Computed values

rev-vdW-DF2 run on ordered Sn0.75Ge0.25O [Cm, #8] finished: unit cell dimension a = 5.023 Å, b = 4.623 Å, lattice parameter c = 11.83 Å, density = 5.958 g/cc, mean nearest-neighbor separation = 2.082 Å, lattice angle β of the conventional cell = 91.31 deg
DFT-PBEsol run on TaNbO5 [P2_1/m, #11], (001) in-plane biaxial strain of +3.6% finished: unit cell dimension a = 3.982 Å, b = 7.989 Å, lattice parameter c = 6.676 Å, density = 5.796 g/cc, mean nearest-neighbor separation = 1.959 Å, shortest Ta–neighbor distance in the first coordination shell = 1.923 Å
DFT (LDA) run on Pb2HfNbO6 [P4/mmm, #123] finished: unit cell dimension a = 4.043 Å, lattice parameter c = 8.100 Å, density = 9.805 g/cc, mean nearest-neighbor separation = 2.178 Å, shortest Hf–neighbor distance in the first coordination shell = 2.021 Å, d_max from Hf to its first coordination shell = 2.056 Å
DFT-PBE run on NiCu4 [C2/m, #12], (001) in-plane biaxial strain of -3% finished: unit cell dimension a = 8.196 Å, b = 2.474 Å, lattice parameter c = 6.303 Å, density = 9.113 g/cc, mean nearest-neighbor separation = 2.465 Å, shortest Ni–neighbor distance in the first coordination shell = 2.474 Å
DFT-PBE run on CdAlGaS4 [P2, #3], uniaxial [100] strain of +2% finished: unit cell dimension a = 5.747 Å, b = 10.21 Å, lattice parameter c = 5.621 Å, density = 3.397 g/cc, mean nearest-neighbor separation = 2.328 Å, shortest Cd–neighbor distance in the first coordination shell = 2.574 Å
DFT-PBEsol run on TiNbMo2N4 [Cm], at 1.5 GPa finished: unit cell dimension a = 10.28 Å, b = 2.942 Å, lattice parameter c = 5.364 Å, density = 8.163 g/cc, mean nearest-neighbor separation = 2.078 Å, shortest N–neighbor distance in the first coordination shell = 1.999 Å
DFT-PBE run on VCo2Si [Fm-3m, #225] finished: unit cell dimension a = 5.671 Å, density = 7.173 g/cc, mean nearest-neighbor separation = 2.455 Å; vs expt.: a = 5.65 Å (polycrystal, 295 K, X-ray diffraction)
DFT-PBEsol run on LaIr3Ge2 [P6/mmm, #191], uniaxial [1-100] strain of +1.5% finished: unit cell dimension a = 5.692 Å, lattice parameter c = 3.787 Å, density = 13.57 g/cc, mean nearest-neighbor separation = 2.627 Å, shortest Ir–neighbor distance in the first coordination shell = 2.498 Å, d_max from Ir to its first coordination shell = 2.846 Å
DFT-r2SCAN run on Bi3SbTe6, sheet, +0.5% uniaxial strain along a shortest lattice vector finished: unit cell dimension a = 4.390 Å, b = 7.582 Å, mean nearest-neighbor separation = 3.059 Å, thickness t measured between outermost atomic centres = 7.508 Å, shortest Te–neighbor distance in the first coordination shell = 2.944 Å, d_max from Te to its first coordination shell = 3.306 Å
DFT-r2SCAN run on magnesium metagermanate (MgGeO3) [Cm, #8], uniaxial [100] strain of +1% finished: unit cell dimension a = 12.53 Å, b = 2.965 Å, lattice parameter c = 5.983 Å, density = 4.466 g/cc, mean nearest-neighbor separation = 1.826 Å, shortest O–neighbor distance in the first coordination shell = 1.718 Å; vs expt.: unstrained MgGeO3 (ilmenite, R-3): density 4.97 g/cm³
PBE+U run on NaTi2V6O13 [P1, #1] finished: unit cell dimension a = 6.526 Å, b = 6.556 Å, lattice parameter c = 6.605 Å
DFT-PBEsol run on SnSi4C3Ge2 [R3m, #160], external pressure of 3 GPa finished: unit cell dimension a = 3.424 Å, lattice parameter c = 43.83 Å, density = 4.615 g/cc, mean nearest-neighbor separation = 1.997 Å, shortest Sn–neighbor distance in the first coordination shell = 2.128 Å, d_max from Sn to its first coordination shell = 2.128 Å
DFT-PBE run on Nb8Al2C3N3 [P-3m1, #164], uniaxial [0001] strain of +0.75% finished: unit cell dimension a = 3.113 Å, lattice parameter c = 24.55 Å, density = 7.053 g/cc, mean nearest-neighbor separation = 2.271 Å, shortest Nb–neighbor distance in the first coordination shell = 2.145 Å, d_max from Nb to its first coordination shell = 2.270 Å
DFT-PBEsol run on CuVSSe [Pmm2, #25] finished: unit cell dimension a = 3.856 Å, b = 3.862 Å, lattice parameter c = 5.248 Å, density = 4.791 g/cc, mean nearest-neighbor separation = 2.292 Å, shortest Se–neighbor distance in the first coordination shell = 2.410 Å
DFT-PBE run on TaNbCN [P3m1, #156] finished: unit cell dimension a = 3.035 Å, lattice parameter c = 5.497 Å, density = 11.35 g/cc, mean nearest-neighbor separation = 2.216 Å, shortest C–neighbor distance in the first coordination shell = 2.205 Å, d_max from C to its first coordination shell = 2.209 Å
rVV10 run on GeBi3SbTe7 [P3m1], -1.5% biaxial strain in the (0001) plane finished: unit cell dimension a = 4.372 Å, lattice parameter c = 24.56 Å, density = 7.004 g/cc, mean nearest-neighbor separation = 3.094 Å, shortest Ge–neighbor distance in the first coordination shell = 3.047 Å, d_max from Ge to its first coordination shell = 3.055 Å